Computed values

Calculations on Sn substituting for P in cristobalite-type BPO4 [I-4] (1 in 5) with PW91 yield a net magnetic moment of the simulation cell (spin only) of 1 μ_B and a largest local spin magnetic moment μ_spin of 0.170 μ_B.
With HSEsol, we obtain for B substituting for Si (next to 4 N) in La2Si3N4O3 [P-421m] (16.7% B) a calculated widest gap in the density of states around E_F of 2.851 eV, a calculated highest occupied to lowest unoccupied eigenvalue gap of 0.453 eV, a net magnetic moment of the simulation cell (spin only) of 0.999 μ_B and a largest local spin magnetic moment μ_spin of 0.172 μ_B.
With DFT (PBEsol), we obtain for the AgAl(112̄0) surface [R3̄m, No. 166] (7.3 Å thick) an E_vac − E_F of 4.43 eV.
Calculations on rhombohedral Al₄C₃ with LAK yield a calculated lowest direct bandgap of 2.632 eV.
With DFT (PBEsol), we obtain for the NaFeAs(1 0 0) surface [P4/nmm, No. 129] (9.8 Å thick) (remark: doubtful: it includes the strain energy of another functional's geometry) a γ_surf of 1.24 J m-2.
With HSEsol, we obtain for O substituting for As (next to 4 Al) in GaAlAsSb [P3m1, No. 156] (dopant: O, 25%) a calculated highest occupied to lowest unoccupied eigenvalue gap of 0.000 eV.
With DFT-LDA, we obtain for the ordered Hf₀.₅Ti₀.₅N(0 1 0) surface [C2/m, No. 12] (13.9 Å thick) an electronic density of states near the Fermi level (within about 0.2 eV) of 0.404 states/eV per atom.
With SevenNet-l3i5 (machine-learned potential), we obtain for In substituting for Mg in MgZnO2 [P3m1] (under -1.5% of biaxial strain in the (0001) plane, 1 in 9) a ΔE_sub of 3.33 eV.
Calculations on a free-standing 2D crystal of AlCl₃ [C2/m, No. 12] (2-layer stack) with PBE+D3(BJ) yield a harmonic mean of the directional hole effective masses of 1.870 m0.
With r2SCAN meta-GGA, we obtain for the (010) surface of MnCoP [Pnma] (5.1 Å film) an electronic density of states near the Fermi level (within about 0.2 eV) of 0.744 states/eV per atom, an electron spin polarization in an energy window around E_F of -26.24 % and a largest local spin magnetic moment μ_spin of 3.537 μ_B.
Calculations on VTaSe4 [P-6m2] (under -0.8% of biaxial strain in the (0001) plane) with DFT (PBEsol) yield an electronic density of states near the Fermi level (within about 0.4 eV) of 0.637 states/eV per atom, an electron spin polarization in an energy window around E_F of -8.82 % and a largest local spin magnetic moment μ_spin of 0.575 μ_B.
Calculations on the ordered Cd₀.₅Zn₀.₅S(112̄0) surface [P3m1, No. 156] (3.9 Å thick) with HSE06@PBE yield a calculated bandgap energy of 3.72 eV.
Calculations on Na3Ba3BiP2 [P-6] with DFT-LDA yield an average volume per atom of 29.4 Å^3/atom.
Calculations on Ge substituting for Sb (next to 4 Al) in GaAl₃PSb₂As [Pm, No. 6] (1 out of 8) with r2SCAN meta-GGA (remark: doubtful) yield a ΔE_sub of 0.97 eV.
Calculations on the neutral Sn vacancy in a sheet of ZrSnSe₄ (supercell of 36 atoms) with HSE06 hybrid DFT yield a calculated widest gap in the density of states around E_F of 0.913 eV and a calculated highest occupied to lowest unoccupied eigenvalue gap of 0.913 eV.
With r2SCAN meta-GGA, we obtain for the (001) surface of Co2GeSi [P21] (13.7 Å film) an E_vac − E_F of 4.59 eV.
With DFT (PBE), we obtain for the BaLiTeF(1 0 0) surface [P4/nmm, No. 129] (4.5 Å thick) (remark: doubtful: it includes the strain energy of another functional's geometry) a γ_surf of 0.46 J m-2.
Calculations on a sheet of Cd2MgZnCl8 with DFT-LDA yield an electron affinity χ of 4.34 eV.
Calculations on the Ta₂O₅(0 1 0) surface [Cmmm, No. 65] (13.1 Å thick) with DFT (PBEsol) yield a VBM depth below vacuum of 5.67 eV.
With HSE06@PBE, we obtain for a free-standing 2D crystal of ordered Sn₀.₅Ge₀.₅Se [P2₁/m, No. 11] (2-layer stack) a calculated lowest direct bandgap of 1.343 eV.
Calculations on the ordered Cd₀.₅Zn₀.₅F₂(0 1 0) surface [Cmmm, No. 65] (14.0 Å thick) with PET-OMAD-S+D3(BJ) (machine-learned potential) yield a γ_surf of 0.58 J m-2.
With optB86b-vdW, we obtain for a free-standing 2D crystal of WSSe [R3m, No. 160] (1L) (remark: doubtful) a VBM depth below vacuum of 5.94 eV.
Calculations on SnSi₅GeC₅ [Pm, No. 6] with LAK (remark: doubtful: it includes the strain energy of another functional's geometry) yield a ΔH_f of 0.28 eV per atom.
With DFT (PBEsol), we obtain for O substituting for Cl (next to 6 K) in K₂NaCl₃ [P3̄m1, No. 164] (1 out of 12) a net magnetic moment of the simulation cell (spin only) of 0.999 μ_B.
With optB86b-vdW, we obtain for the In₃PAsSb(0 1 0) surface [Cm, No. 8] (6.6 Å thick) a VBM depth below vacuum of 5.01 eV.
With r2SCAN meta-GGA, we obtain for a neutral Se vacancy (site 1 of 2) in SnPb5S4Se2 [P2/m] (24-atom cell, from the pure elements) a ΔE_f of 2.31 eV.
With DFT (PBEsol), we obtain for the (010) surface of NbW2MoSi8 [Cmmm] (4.0 Å film) an electronic density of states near the Fermi level (within about 0.2 eV) of 1.077 states/eV per atom.
With r²SCAN+D3(BJ), we obtain for As substituting for S (next to 2 Ta and 1 W) in TaW₂MoS₈ [Pmm2, No. 25] (1 out of 16) an electronic density of states near the Fermi level (within about 0.4 eV) of 0.240 states/eV per atom.
With HSE06@PBE, we obtain for ordered Cd₀.₅Zn₀.₅Se [R3m, No. 160] a calculated lowest direct bandgap of 1.595 eV. When Cd0.5Zn0.5Se (alloy, F-43m) is measured, the band gap is 2.1 eV (experimental value quoted from Adachi's 2009 compilation).
Calculations on CaMg2 [P63/mmc] with r2SCAN meta-GGA yield an average volume per atom of 28.3 Å^3/atom. Experiment gives it a volume of 28.62 Å³/atom (diffraction).
Calculations on the FeNiB₂(0 1 0) surface [P2₁/m, No. 11] (6.0 Å thick) with DFT (PBEsol) (remark: doubtful) yield a γ_surf of 3.31 J m-2.
Calculations on Heusler FeCo₂Si with r2SCAN meta-GGA yield a total magnetic moment per atom of 1.49 Bohr magnetons per atom. In the lab, it shows a saturation moment per atom of 1.5 μB (L2_1, ordered bulk samples).